{"compound": "rhombohedral tungsten disulfide", "system": "+1.2% shear strain between [1-100] and [0001]", "method": "PBE0", "theoretical bandgap energy [eV]": 2.14, "experimental value": "unstrained WS2 (3R, R3m): optical gap = 2.07 eV"}
{"compound": "tetragonal BaCaHfO₆Ti", "space_group": "I4̄", "method": "HSE06", "theoretical bandgap energy [eV]": 4.43}
{"compound": "monoclinic Hf₂O₈TiV", "space_group": "Cm", "method": "GGA-PBEsol", "theoretical bandgap energy [eV]": 0.36}
{"compound": "GeSc2SeTe3", "space_group": "Imm2", "method": "mBJ", "theoretical bandgap energy [eV]": 0.45}
{"compound": "hexagonal lithium antimonide", "space_group": "P6₃/mmc", "method": "HSE06@PBE", "theoretical bandgap energy [eV]": 0.99, "experimental value": "band gap = 1.0 eV (hexagonal, n-type)"}
{"compound": "rutile titanium dioxide", "system": "+2% uniaxial strain along [001]", "method": "GW (G₀W₀@LDA)", "theoretical bandgap energy [eV]": 3.12, "experimental value": "unstrained TiO2 (rutile, P42/mnm): band gap = 3.0 eV (direct)"}
{"compound": "NbWSe4", "space_group": "P-6m2", "system": "on the lattice of NbWS4", "method": "r²SCAN", "theoretical bandgap energy [eV]": 0.00}
{"compound": "SrBrI", "space_group": "P3m1", "method": "LDA", "theoretical bandgap energy [eV]": 3.77, "experimental value": "SrBrI (Pnma): optical gap = 5.7 eV (78 K)"}
{"compound": "orthorhombic BaH₂Te₂Ti", "space_group": "Pmm2", "system": "+2.25% biaxial strain in the (100) plane", "method": "revPBE", "remark": "doubtful: the gap is so narrow that the bands may be crossed or inverted", "theoretical bandgap energy [eV]": 0.14}
{"compound": "orthorhombic CdHg₄Te₅", "space_group": "Imm2", "method": "LDA", "theoretical bandgap energy [eV]": 0.00, "experimental value": "Hg0.8Cd0.2Te (alloy, F-43m): band gap = 0.16 eV (298 K, optical absorption)"}
{"compound": "orthorhombic GeO₃Sn", "space_group": "Amm2", "method": "GGA-PBEsol", "theoretical bandgap energy [eV]": 0.93}
{"compound": "trigonal Mo₂S₇SeW₂", "space_group": "P3m1", "system": "-1% biaxial strain in the (0001) plane", "method": "HSE06@PBE", "theoretical bandgap energy [eV]": 1.20}
{"compound": "orthorhombic PtSi₂Ti", "space_group": "Pmn2₁", "system": "+0.75% biaxial strain in the (001) plane", "method": "GGA-PBEsol", "theoretical bandgap energy [eV]": 0.00}
{"compound": "monoclinic HfSi₄WZr₂", "space_group": "Pm", "system": "on the lattice of HfWTi2Si4", "method": "GGA-PBE", "theoretical bandgap energy [eV]": 0.00}
{"compound": "SnPtS4", "space_group": "P3m1", "method": "PBE+D3(BJ)", "theoretical bandgap energy [eV]": 0.70}
{"compound": "monoclinic AsGaInP", "space_group": "C2", "system": "C2 order", "method": "HSE06@PBE", "theoretical bandgap energy [eV]": 0.79}
{"compound": "Sc3InN4", "space_group": "Pmmm", "method": "GGA-PBEsol", "theoretical bandgap energy [eV]": 0.62}
{"compound": "cubic H₆LiNaSi", "space_group": "F4̄3m", "system": "+1% uniaxial strain along [111], other dimensions held", "method": "PBEsol+D3(BJ)", "theoretical bandgap energy [eV]": 1.43}
{"compound": "cubic indium nitride", "method": "HSE06", "theoretical bandgap energy [eV]": 0.52, "experimental value": "band gap = 0.61 eV (zincblende, direct)"}
{"compound": "trigonal CdGe₂HfO₅", "space_group": "P3m1", "method": "HSE06@PBE", "theoretical bandgap energy [eV]": 1.49}
{"compound": "trigonal AsIn₂P", "space_group": "P3m1", "system": "-0.5% uniaxial strain along [0001]", "method": "GW (G₀W₀@PBE)", "theoretical bandgap energy [eV]": 0.62}
{"compound": "4H-silicon carbide", "space_group": "P6₃mc", "system": "+2.4% biaxial strain in the (0001) plane", "method": "GW (G₀W₀@PBE)", "theoretical bandgap energy [eV]": 2.87, "experimental value": "unstrained SiC (4H polytype, P63mc): band gap = 3.26 eV"}
{"compound": "alpha-bismuth", "method": "GGA-PBEsol", "theoretical bandgap energy [eV]": 0.00, "experimental value": "smallest direct gap = 0.01 eV (0 K, L-point gap of a semimetal, indirect band overlap)"}
{"compound": "hexagonal CoNbSi", "space_group": "P6̄2m", "method": "GGA-PBEsol", "theoretical bandgap energy [eV]": 0.00}